Calculated properties

tetragonal WSi₂ was studied in GGA-PBEsol, where its volume equals 13 Å³/atom. Experimentally, WSi2 (I4/mmm) has a volume of 13.48 Å³/atom (diffraction).

the tungsten molybdenum silicide W₂MoSi₆ in Fmmm was studied in GGA-PBE, where its density of states within about 0.2 eV of the Fermi level equals 0.083 states/eV per atom, its shear modulus (Hill average) equals 186.9 GPa and its Young's modulus (Hill average) equals 434.3 GPa.

A neutral vacant silicon site (site 9 of 11) in Ge₃Si₁₁ in Cm (Ge-rich case, periodic cell with 56 atoms) was studied in r²SCAN, where its defect formation energy equals 3.7 eV.

An oxygen-for-boron substitution in Th₃B₂C₃ in P2/m (1 in every 8 substituted) was studied in r²SCAN, where its lattice constant a equals 3.746 Å, its lattice constant b equals 3.780 Å, its lattice constant c equals 9.231 Å, its mean distance from the doped site to its nearest neighbour equals 1.390 Å and its change in volume per atom equals -0.821 %.

An isolated sheet of indium gallium selenide In₃GaSe₄ in Pm (2-layer) was studied in optB88-vdW, where its cleavage energy equals 0.3 J/m2.

Pb substituting for In in InGa3As4 in P-43m (1 in 4) was studied in PET-MAD-S 1.6+D3(BJ) (machine-learned potential), where its substitution energy equals 1.2 eV.

the tantalum nitride TaN in P6̄2m was studied in GGA-PBEsol, where its volume equals 11 Å³/atom. Experiment gives it a volume of 11.34 Å³/atom (diffraction).

zinc blende SiGe in F4̄3m was studied in PET-OMAD-S (machine-learned potential), where its longitudinal speed of sound in a polycrystal equals 5.923 km/s, its transverse speed of sound in a polycrystal equals 3.429 km/s and its elastic Debye temperature equals 409.4 K.

A (112̄0) thin film of intermetallic CaMg₂Bi₂ (t ≈ 10 Å, outermost Bi atoms replaced with As) was studied in DFT-LDA, where its electron affinity equals 3.5 eV.

Within r²SCAN, an arsenic-for-tellurium substitution (next to 3 Au and 1 In) in gold indium telluride AuInTe₂ in R3m (1 in every 14 substituted) is found to have a lattice constant a of 4.538 Å, a lattice constant c of 22.64 Å, a mean distance from the doped site to its 4 nearest neighbours of 2.473 Å and a change in volume per atom of -1.057 %.

Within PBEsol+D3(BJ), the gallium aluminum phosphide Ga₅AlP₆ in C222 is found to have a calculated widest gap near the Fermi level of 1.497 eV and a calculated gap between filled and empty levels of 1.497 eV.

Within WC, intermetallic TaMo₂(001) surface in Cmcm (thickness t = 9.0 Å) (remark: doubtful) is found to have a density of states within about 0.2 eV of the Fermi level of 0.753 states/eV per atom.

intermetallic AuCuSn₂(010) surface in Pnnm (thickness t = 14.4 Å) was studied in DFT-LDA, where its work function equals 4.6 eV.

Within GGA-PBEsol, B20 NiSi(001) surface in P2₁3 (thickness t = 6.7 Å) is found to have a density of states within about 0.2 eV of the Fermi level of 0.375 states/eV per atom.

Within SCAN, the calcium tin tantalum oxide CaSnTa₂O₇ in Imma (remark: doubtful: it includes the strain energy of another functional's geometry) is found to have an energy of formation of -2.9 eV/atom.

Within PET-OMat-S (machine-learned potential), ScInGa2Al2N6 in Cm is found to have an energy of formation of -0.9 eV/atom.

Within DFT-LDA, a neutral indium-on-gallium antisite defect (site 1 of 2) in indium gallium aluminum phosphide In₂Ga₂AlP₅ in Cm (30-site supercell, all Δμ = 0 relative to the elemental phases) (remark: doubtful: it includes the strain energy of another functional's geometry) is found to have a defect formation energy of 0.2 eV.

α-HgI2 in P42/nmc was studied in HSE06@PBE, where its calculated smallest direct gap equals 2.057 eV. When it is measured, the band gap is 2.13 eV (300 K).

The (11-20) surface of Pb2SeTe in R-3m (6.6 Å film) was studied in GGA-PBE, where its work function equals 4.3 eV.

WIrO4 in Cmmm was studied in GGA-PBEsol, where its bulk modulus equals 293 GPa.

Cd₃Se₂Te(110) surface in Cmc2₁ (thickness t = 13.0 Å) was studied in GGA-PBEsol, where its surface energy equals 0.3 J/m2.

The (001) surface of lithium gallium oxide LiGaO₂ in I4₁/amd (thickness t = 8.5 Å) was studied in GGA-PBEsol, where its electron affinity equals 4.1 eV.

A sheet of InGa3Se4 in Cm (2 layers) was studied in DFT-LDA (remark: doubtful), where its ionization energy equals 5.4 eV.

Within GGA-PBE, LaB₅P(110) surface in P4mm (thickness t = 5.9 Å) is found to have a mean distance to the nearest neighbour of 1.847 Å, a distance between the film's outermost nuclei of 4.336 Å and a shortest distance between two atoms of 1.595 Å.